Computed values

ordered Mg₀.₂₅Zn₀.₇₅Te (P-43m)
functional: GGA-PBEsol
conduction-band effective mass: 0.10 m0

Al₂N₇Sc₃Y₂ (R3m)
functional: r2SCAN meta-GGA
mean atomic volume: 11.4 Å³/atom

AuBi₃O₆ (P2/m)
functional: GGA-PBEsol
remark: doubtful
calculated minimum direct band gap: 1.144 eV

ordered Si₀.₅Ge₁.₅N₂O (P1), (001)-plane biaxial strain: +3%
functional: HSE06 hybrid DFT
remark: doubtful: two programs disagree under PBEsol
strain energy Es: 18.23 meV per atom

ordered ScZnSi₀.₅Ge₀.₅ (P-6m2)
functional: PET-OMat-S (machine-learned potential)
remark: without LO-TO splitting
highest optical phonon frequency at Γ: 322 cm^-1

C4H6Cl10Si4 (P-1)
functional: r2SCAN+D3(BJ)
formation energy per atom: -0.89 eV/atom

BiGeSbTe₄, two-dimensional (2D) nanosheet, +1.2% in-plane biaxial strain
functional: HSEsol
remark: doubtful
conduction band minimum below the vacuum level: 5.16 eV

Cu₃In₂Sn₃ (R-3m)
functional: DFT-LDA
lowest optical phonon frequency at Γ (imaginary shown as negative): -72.96 cm^-1

PbGe2Cl6 (C2/m), -2% uniaxial strain along [100]
functional: HSE06 hybrid DFT
calculated minimum direct band gap: 3.707 eV
hole eff. mass (directional harmonic avg.): 2.382 m0

As₂MgSn (Cm)
functional: PET-MAD-S 1.6 (machine-learned potential)
incompressibility: 47 GPa

InSeO3H (P-1)
functional: SevenNet-0 (machine-learned potential)
mean atomic volume: 14.5 Å³/atom

BCuGe₄N₄ (P-43m)
functional: DFT-LDA
calculated minimum direct band gap: 1.287 eV

C₂₀H₁₇ClN₂O₄ (P1), under 4 GPa pressure
functional: r2SCAN+D3(BJ)
calculated minimum direct band gap: 3.235 eV

O₂Si (C2/m)
functional: GGA-PBEsol
hole eff. mass (directional harmonic avg.): 1.873 m0
Hill shear modulus: 152.7 GPa
Hill-averaged Young's modulus: 377.6 GPa
ν (Hill average): 0.237
vL (polycrystal): 10.47 km s⁻¹
measured: O2Si (amorphous): Poisson's ratio = 0.17 (glass); O2Si (amorphous, fused quartz): longitudinal speed of sound = 5968 m/s; O2Si (amorphous, silica glass): shear modulus = 31.2 GPa; O2Si (quartz, P3121): Young's modulus = 76 GPa (single crystal, whisker, tensile along whisker axis)

AgIn₂NaTe₄ (Amm2)
functional: r2SCAN meta-GGA
calculated bandgap energy: 0.49 eV

In3Al3P2As4 (P3m1)
functional: r2SCAN meta-GGA
formation energy per atom: -0.49 eV/atom

Cl₆LiOs (R-3)
functional: GGA-PBEsol
formation energy per atom: -0.80 eV/atom

CdF₆Mo (R-3), (0001)-plane biaxial strain: -1.6%
functional: LDA+SOC
largest on-site spin moment: 1.650 μB
maximum absolute local orbital moment: 0.293 μB

Al₃Cu₂HfNiSc₂ (Amm2)
functional: PET-OMat-S (machine-learned potential)
mean atomic volume: 16.3 Å³/atom

InMgNiPt (F-43m)
functional: PET-OMat-S (machine-learned potential)
mean atomic volume: 16.0 Å³/atom

Co₇Mn (Fm-3m)
functional: GGA-PBEsol
mean atomic volume: 10.4 Å³/atom

Bi₂MgSn₂ (R-3m)
functional: AM05
mean atomic volume: 29.9 Å³/atom

V4Fe7RhSi4 (P-43m), on the lattice of Mn4Fe7RhSi4
functional: DFT-LDA
calculated bandgap energy: 0.00 eV

stillwellite-type BO₅PPb, under 3 GPa pressure
functional: HSE06 hybrid DFT
unit-cell parameter a: 6.869 angstrom
length of lattice vector c: 6.832 angstrom
mass per unit volume: 5.871 g cm⁻³
mean nearest-neighbour (NN) spacing: 1.608 angstrom
min. O–1NN distance: 1.435 angstrom
first-shell O bond distance (max.): 1.572 angstrom
measured: BO5PPb (P3121) at ambient pressure: a = 6.851, c = 6.821 Å (diffraction)

A7 P, uniaxially strained by +1% along [1-100]
functional: DFT-LDA
density of electronic states g(E) within roughly 0.2 eV on either side of the Fermi level: 0.175 states/eV per atom
average electron speed at the Fermi level: 6.256 10⁵ m/s

CoO₆PdSr (P-31c)
functional: BEEF-vdW
calculated bandgap energy: 0.00 eV

gaspéite (CNiO₃)
functional: LDA+U
remark: not the ground state
net magnetic moment μ: 0.40 μB/atom

FeGeSn₂Sr (I4mm)
functional: r2SCAN+rVV10
density of electronic states g(E) within roughly 0.2 eV on either side of the Fermi level: 0.568 states/eV per atom
spin polarisation near the Fermi level: -44.33 %
largest on-site spin moment: 2.206 μB

NiWO4 (P2/c), -1% biaxial strain in the (010) plane
functional: HSE06 hybrid DFT
net magnetic moment μ: 0.33 μB/atom

ordered Cs₁.₅Rb₁.₅Bi (P3m1), (0001)-plane biaxial strain: -0.8%
functional: HSE06 hybrid DFT
unit-cell parameter a: 6.504 angstrom
length of lattice vector c: 12.00 angstrom
mass per unit volume: 4.054 g cm⁻³
mean nearest-neighbour (NN) spacing: 3.862 angstrom
min. Cs–1NN distance: 3.955 angstrom
first-shell Cs bond distance (max.): 4.288 angstrom

CoInLa₃S₇ (P6₃), AFM, alternating (0001) planes
functional: GGA-PBEsol
largest on-site spin moment: 1.530 μB

HfIr (P4/mmm)
functional: MACE-MPA-0 (machine-learned potential)
Hill shear modulus: 39.74 GPa
Hill-averaged Young's modulus: 110.9 GPa
elastic tensor component C11: 183.6 GPa
elastic tensor component C12: 152.4 GPa
elastic tensor component C13: 183.9 GPa
elastic tensor component C33: 284.0 GPa